Calculated properties

HSE06 predicts that Ba18Bi11O44(PO4) (space group P1) has a calculated band gap of 2.54 eV.

HSE06 gives MgZn2Cl6 (space group P-31m) a calculated band gap of 6.03 eV.

r2SCAN+rVV10 gives Rb2CaSnO4 (space group I-4) a volume of 19.9 Å³/atom.

r2SCAN+rVV10 gives calcium cadmium oxide (Ca3Cd2O5) (space group Immm) a shear modulus of 72 GPa and a Young's modulus of 182 GPa.

r2SCAN+rVV10 predicts that Ta2FeIrGeSb (space group Pmn21) has a volume of 17.4 Å³/atom.

band alignment in G0W0 (on r2SCAN's bands) gives a (001)-oriented surface of SnBr2F2 (space group I4/mmm) an ionisation energy by G0W0 of 9.12 eV and an electron affinity by G0W0 at the most stable face of 5.06 eV.

HSE06 gives WO(P2O7) (space group C2/m) a calculated band gap of 3.62 eV.

HSE06 predicts that cesium gallium arsenide (Cs3Ga13As10) (space group Pm-3) has a calculated least direct gap of 0.25 eV.

r2SCAN+rVV10 gives Pa2O3(OH)4·5H2O (space group C2) a density of 3.96 g/cm³, an energy above competing phases of 83 meV/atom and a cohesive energy of 4.54 eV/atom.

the RPA on formation and cohesion (on r2SCAN's orbitals) predicts that ordered Ta0.5Nb0.5C (space group I41/amd) has a formation energy by the RPA of -0.70 eV per atom and a cohesive energy by the RPA of 8.01 eV per atom.

r2SCAN gives strontium bismuth scandium oxide (Sr2BiScO6) (space group P21/c) a static dielectric constant of 20.7.

r2SCAN gives a (111)-oriented surface of TiPd2Be intermetallic (space group Fm-3m) a surface energy of 1.86 J/m2.

HSE06 predicts that PbCu2GeS4 (space group P3121) has a calculated band gap of 2.15 eV. In the lab, PbCu2GeS4 (P31) shows a band gap of 1.55 eV (powder, diffuse reflectance).

r2SCAN gives Ba2SrB2N4 (space group Fd-3m) a formation energy of -1.24 eV/atom.

r2SCAN+U predicts that rhodonite (MnSiO3) (space group P-1) has a density of 3.74 g/cm³ and an energy above competing phases of -4 meV/atom. In the lab, it shows a density of 3.72 g/cm³ (298 K).

r2SCAN predicts that ZrIn2 intermetallic (space group I41/amd) has a density of 8.02 g/cm³, an energy above competing phases of -11 meV/atom and a states at Fermi level of 0.32 per eV per atom.

r2SCAN predicts that Ba6Mg19Al4 (space group F-43m) has a formation energy of -0.07 eV/atom.

r2SCAN gives the (11-20) surface of In6Al29P36H3 (space group P3m1) a surface energy of 0.85 J/m2.

r2SCAN gives Ca2Al2Ge2Te (space group P63mc) a formation energy of -0.84 eV/atom.

r2SCAN+U gives paramelaconite (Cu4O3) a largest atomic moment of 0.64 μB, a magnetisation of 0.00 T and a lead of parallel spins over the best other order of -18 meV per magnetic atom. In the lab, Cu4O3 (I41/amd) shows an ordered moment of 0.46 μB (for Cu, on Cu²⁺, the only magnetic site, by neutron diffraction, on a natural single crystal).

HSE06 gives MgSc4Al6O16 (space group C2/m) a calculated band gap of 6.14 eV.

r2SCAN+rVV10 gives copper indium molybdenum iodide (CuInMo3I8) (space group P-1) a bulk modulus of 17 GPa.

r2SCAN+rVV10 gives sodium tin phosphide (NaSnP) (space group P-3m1) a net magnetic moment of 0.00 μB/atom.

r2SCAN+rVV10 gives thorium protactinium carbide (Th3PaC4) (space group C2/m) a volume of 18.4 Å³/atom.

HSE06 predicts that ordered Mg0.5Zn0.5S (space group P-4m2) has a calculated band gap of 3.81 eV.

r2SCAN gives calcium molybdenum oxide (Ca3MoO6) (space group R-3c) (element: Li) a capacity on filling it with Li of 42 mAh/g.

r2SCAN gives palladium silver arsenide (Pd2AgAs6) (space group Pca21) a shear modulus of 46 GPa and a Young's modulus of 119 GPa.

r2SCAN+rVV10 predicts that ordered CdTe0.5Se0.25S0.25 (space group R3m) has a volume of 30.5 Å³/atom.

HSE06 gives calcium niobium oxide (CaNb4O11) (space group P6322) a calculated band gap of 4.24 eV.

r2SCAN+rVV10 gives KSiTe2 (space group P42/n) a volume of 37.8 Å³/atom.

DD-RSH-CAM predicts that α-magnesium diphosphate (space group P21/c) has a calculated band gap of 9.97 eV.

G0W0@r2SCAN (with r2SCAN's spin-orbit coupling added) gives actinium magnesium antimonide (AcMg3Sb3) (space group R-3) a calculated least direct gap by G0W0 with spin-orbit coupling of 2.08 eV and a calculated excess of the least direct gap over the band gap by G0W0 with spin-orbit coupling of 0.64 eV.